Computed values

Compound, Symmetry, Case, Functional, Remark, Result, measured
chromium cobalt gallium sulfide Cr4CoGaS8, F-43m, -, DFT-PBEsol, doubtful, volume per atom 16.3 Å³/atom, -
manganese aluminum boride Mn3Al2B2, Cmmm, spins antiparallel between neighbouring (100) planes, DFT-r2SCAN, -, volume per atom 10.3 Å³/atom, -
zinc indium aluminum telluride Zn3InAlTe6, R3, -, DFT-r2SCAN, -, volume per atom 31.3 Å³/atom, -
magnesium cadmium mercury telluride MgCdHg2Te4, P4mm, -, PET-MAD-S 1.6 (machine-learned potential), -, volume per atom 28.1 Å³/atom, -
indium zinc nitride In2ZnN, Cmcm, +1.5% uniaxial strain parallel to [100], DFT-r2SCAN, -, longest In–neighbour distance in the first coordination sphere 2.710 Å; average lateral strain -0.332 %, -
intermetallic Cd4Co, Ibam, -, DFT-HSE06, doubtful: it includes the strain energy of another functional's geometry, heat of formation 0.16 eV atom⁻¹, -
intermetallic HfZr2Pt4Bi4, I-42m, sheared by +2.25% between the [100] and [001] axes, DFT-HSE06, doubtful: two programs disagree under PBEsol, theoretical minimum direct band gap 1.087 eV, -
intermetallic TaIrCuAl5, P3m1, -, rev-vdW-DF2, -, N(E) within ~0.2 eV of EF 0.432 states/eV per atom, -
MgSnSeTe, P63mc, -, DFT-HSE06, doubtful: it includes the strain energy of another functional's geometry, heat of formation -0.71 eV atom⁻¹, -
intermetallic V3Zn, Pm-3m, ferromagnetic order, optB88-vdW, -, theoretical energy gap 0.00 eV, -
tungsten molybdenum telluride W2MoTe6, C2/m, -, DFT (LDA), -, N(E) within ~0.2 eV of EF 0.435 states/eV per atom, -
Na2LiTiCl6, P-3m1, -, DFT-r2SCAN, -, heat of formation -1.94 eV atom⁻¹, -
C7H6BrN3O4S2, P1, -, r2SCAN+D3(BJ), -, VRH shear modulus G 9.30 GPa; modulus of elasticity (Hill average) 23.93 GPa; VRH Poisson's ratio 0.287, -
Ru3Ni, Pmm2, +1.5% biaxial strain in the (001) plane, DFT-PBEsol, -, volume per atom 12.9 Å³/atom, -
intermetallic TiCo6Al6, Immm, biaxially strained by -2% in the (001) plane, DFT-PBEsol, -, longest Ti–neighbour distance in the first coordination sphere 3.121 Å; strain perpendicular to the (001) plane 1.642 %, -
H8N2ClF, F-43m, -, WC, -, volume per atom 7.6 Å³/atom, -
InAl2N2P, P3m1, -, WC, -, N(E) within ~0.2 eV of EF 0.074 states/eV per atom, -
scandium copper germanide Sc2Cu6Ge, C2/m, at 9 GPa, DFT-r2SCAN, -, lattice parameter a 8.377 Å; b-axis length 5.124 Å; c lattice constant 5.718 Å; density 7.452 g/cm³; mean nearest-neighbour distance 2.400 Å; shortest center-to-vertex distance in the Sc coordination polyhedron 2.687 Å, -
intermetallic Zr2TiV6Mn3, Immm, -, DFT-PBEsol, -, volume per atom 13.8 Å³/atom, -
barium tin oxide BaSn3O4, P-62c, -, MACE-MPA-0 (machine-learned potential), -, volume per atom 20.1 Å³/atom, -
orthorhombic ZnGeN2, Pna21, -, mBJ, -, electron effective mass 0.25 m_0, -
cesium manganese cobalt chloride CsMnCoCl6, P312, -, MACE-MPA-0 (machine-learned potential), -, lowest zone-center optical phonon frequency (negative if imaginary) 41.65 cm-1, -
α-MoB2, P6/mmm, -, PET-OMAD-S (machine-learned potential), -, volume per atom 8.6 Å³/atom, volume = 8.27 Å³/atom (diffraction)
MgZn5S3Te3, P3m1, "+1.5% uniaxial strain along [11-20], other dimensions held", DFT (LDA), -, theoretical minimum direct band gap 0.287 eV, -